DFT results

We ran B3LYP on CdBe₃S₂Te₂ (R3m) (on the lattice of Be3ZnS2Te2) and found that its calculated band gap Eg is 2.83 eV.

When TiHfSrBaO₆ (F4̄3m) (-2.4% biaxial strain in the (001) plane, other dimensions held) is calculated with LDA+U, the calculated band gap Eg is 2.77 eV.

When Ag₃LiCl₄ (C2/m) (+1.5% biaxial strain in the (001) plane) is calculated with HSE06@PBE, the calculated band gap Eg is 2.88 eV.

When MgSnO2 (P4mm) is calculated with GW (G₀W₀@PBE), the calculated band gap Eg is 2.34 eV.

When Be₂CaAs₂ (P3̄m1) (-1% uniaxial strain along [0001]) is calculated with r2SCAN meta-GGA, the calculated band gap Eg is 0.96 eV.

We ran GGA-PBE on Al₂Sc₃N₅ (Immm) and found that its calculated band gap Eg is 0.52 eV.

We ran HSE06@PBE on Sn₃Se₂S₄ (P1̄) and found that its calculated band gap Eg is 1.84 eV.

We ran GGA-PBEsol on SnGe (R3m) (+0.8% biaxial strain in the (0001) plane) and found that its calculated band gap Eg is 0.00 eV.

When strontium iodide (SrI₂) (Fm3̄m) (+3% biaxial strain in the (001) plane) is calculated with PBE+D3(BJ), the calculated band gap Eg is 2.97 eV.

When Zr₂HfN₃ (C2/m) (-1% uniaxial strain along [001]) is calculated with TPSS, the calculated band gap Eg is 0.00 eV.

When CsInCl4 (P42/nmc) (at 4 GPa) is calculated with HSE06 hybrid DFT, the calculated band gap Eg is 4.97 eV.

In the lab, unstrained NaBr (Fm-3m) shows a band gap of 7.1 eV. We ran GW (G₀W₀@LDA) on NaCl-type sodium bromide (+1.2% biaxial strain in the (001) plane) and found that its calculated band gap Eg is 6.43 eV.

When In₂BAl₂As₅ (R3m) is calculated with DFT-LDA, the calculated band gap Eg is 0.00 eV.

When Sn₅Ge (F222) (-3% biaxial strain in the (001) plane, other dimensions held) is calculated with GGA-PBEsol, the calculated band gap Eg is 0.00 eV.

When Rb2Zn3GeAs4 (C222) is calculated with RPBE, the calculated band gap Eg is 0.00 eV.

We ran GGA-PBE on Cd₄CuAs₃ (P6̄m2) (at 1 GPa) and found that its calculated band gap Eg is 0.00 eV.

We ran HSE06@PBE on Zr₂PbCaO₆ (Amm2) and found that its calculated band gap Eg is 4.38 eV.

When ScBiO2Se (I4mm) is calculated with GGA-PBEsol, the calculated band gap Eg is 1.32 eV.

Measurements on MgGeP2 (sphalerite, F-43m) find a band gap of 2.0 eV. We ran HSE06@PBE on magnesium germanium phosphide (MgGeP₂) (Pna2₁) and found that its calculated band gap Eg is 2.10 eV.

When a two-dimensional structure of Bi₂As₄Se₆Te₃ is calculated with GGA-PBE, the calculated band gap Eg is 0.71 eV.

When PbGe (F-43m) (on the lattice of SnGe) is calculated with LDA+SOC, the calculated band gap Eg is 0.00 eV.

When unstrained ZnSe (cubic, F-43m) is measured, the band gap is 2.67 eV (300 K). We ran HSE06@PBE on sphalerite zinc(II) selenide (-3% biaxial strain in the (001) plane) and found that its calculated band gap Eg is 2.14 eV.

When AlIn₂P₂As (P3m1) (at 2 GPa) is calculated with DFT-LDA, the calculated band gap Eg is 0.75 eV.

Experiment gives WO3 (P21/c) a band gap of 2.6 eV (n-type). When ReO3-type tungstic oxide is calculated with r2SCAN meta-GGA, the calculated band gap Eg is 0.94 eV.